[DFT (r2SCAN)] tetragonal SrThW4Si4C2 [P4/mmm, No. 123]: bulk elastic modulus = 181 GPa
[DFT (r2SCAN)] trigonal Hf4Zr15N20 [P-3m1, No. 164]: magnetization M = 0.00 μB/atom
[hybrid DFT (HSE06)] Ta3O6N [Cc]: computed lowest direct bandgap = 3.11 eV
[hybrid DFT (HSE06)] tetragonal Na4(BH4)3Br [P-42m, No. 111]: computed lowest direct bandgap = 7.29 eV
[DFT (r2SCAN)] beta-germanium nitride: ρ_calc = 5.27 g/cm³, energy above the lowest-energy combination of other phases = -155 meV/atom, E_coh = 4.56 eV/atom [measured: Ge3N4 (rhombohedral, R-3): density = 5.25 g/cm³ (pycnometry)]
[r2SCAN+rVV10] monoclinic NaMgGeSe3 [C2/m, No. 12]: bulk elastic modulus = 36 GPa
[DFT (r2SCAN)] YWO4 [P-1]: ρ_calc = 7.12 g/cm³, energy above the lowest-energy combination of other phases = 98 meV/atom, E_coh = 6.83 eV/atom
[hybrid DFT (HSE06)] orthorhombic Sn2Ge9Si4 [C2221, No. 20]: computed bandgap energy = 1.14 eV
[DFT (r2SCAN)] hexagonal LaNi2Ir3 [P6/mmm, No. 191], (21-32) facet, NSP calculation: work function Φ = 4.14 eV
[hybrid DFT (HSE06)] Ti2SiC MAX phase: computed bandgap energy = 0.00 eV
[DFT (r2SCAN)] monoclinic ZrAsP [C2/m, No. 12], (10-1) facet: work function Φ = 4.74 eV
[DFT (r2SCAN)] monoclinic Nb2Ga2GeSi [Pm, No. 6], (001) facet: E_surf = 1.43 J m-2
[DFT (r2SCAN)] rhombohedral CsIn3Ga2O8 [R-3m, No. 166], (0001) facet: VBM depth below vacuum = 1.71 eV
[r2SCAN+rVV10] rhombohedral Hg9Te [R3m, No. 160]: volume per atom = 28.3 A^3/atom
[r2SCAN+rVV10] tetragonal Cd10P2O4S9F4 [P-4, No. 81]: volume per atom = 20.5 A^3/atom
[r2SCAN+rVV10] monoclinic Cs2NH2 [C2, No. 5]: ρ_calc = 2.50 g/cm³, energy above the lowest-energy combination of other phases = 30 meV/atom, E_coh = 2.53 eV/atom, DOS at E_F = 0.26 per eV per atom
[DFT (r2SCAN)] Rb3GdSc2O6 [P63/mcm], (0001) surface: E_surf = 0.55 J m-2
[DFT (r2SCAN)] Al2TeO6 [P321]: single-particle level of the hole polaron measured from the VBM = 1.92 eV, self-trapping energy E_ST of a hole = 0.75 eV
[r2SCAN+U] triclinic LiCuO2 [P-1, No. 2]: volume per atom = 9.2 A^3/atom
[r2SCAN+rVV10] monoclinic Na6Mg3Si4Se12 [P2, No. 3], (120) facet (remark: perhaps lowered by a distortion): E_surf = 0.57 J m-2
[DFT (r2SCAN)] Ta2O5 [Fm-3m], (111) surface (remark: perhaps lowered by a distortion): E_surf = 0.58 J m-2
[DFT (r2SCAN)] sigma-phase W2Ir: computed bandgap energy = 0.00 eV
[DFT (r2SCAN)] tetragonal SrIr4PbGe2Si2 [P4/mmm, No. 123], (001) facet: work function Φ = 3.59 eV
[DFT (r2SCAN)] tetragonal Sr4Ti3GeO12 [P4/mmm, No. 123]: formation energy = -3.21 eV/atom
[DFT (r2SCAN)] K2PdSi5S12 [P4/nbm]: computed bandgap energy = 1.80 eV
[r2SCAN+rVV10] rhombohedral Sn2PBr [R-3m, No. 166], (0001) facet: E_surf = 0.20 J m-2
[DFT (r2SCAN)] trigonal Na8Ta9N18 [P-31m, No. 162], (2-1-14) facet: work function Φ = 3.90 eV
[DFT (r2SCAN)] tetragonal CaCoPt4AuSn [P4/mmm, No. 123] (remark: the magnetic order is undecided): max. atomic moment = 2.28 μB, μ_0M = 0.23 T, abs(P(E_F)) = 38 %, ferromagnetic stabilization energy relative to the lowest competing magnetic order = 1 meV per magnetic atom
[r2SCAN+rVV10] orthorhombic BaMgZnSe3 [Cmcm, No. 63]: volume per atom = 24.8 A^3/atom
[DFT (PBEsol)] CrB-type tungsten monoboride: bulk elastic modulus = 361 GPa [measured: WB (I41/amd): bulk modulus = 381 GPa (powder, radial X-ray diffraction in a diamond anvil cell to 36 GPa)]
[DFT (r2SCAN)] tetragonal LuZrSn [P4/nmm, No. 129]: ρ_calc = 8.45 g/cm³, energy above the lowest-energy combination of other phases = -25 meV/atom, E_coh = 5.07 eV/atom, DOS at E_F = 0.49 per eV per atom
[DFT (r2SCAN)] Sc2NI [P63/mmc]: bulk elastic modulus = 90 GPa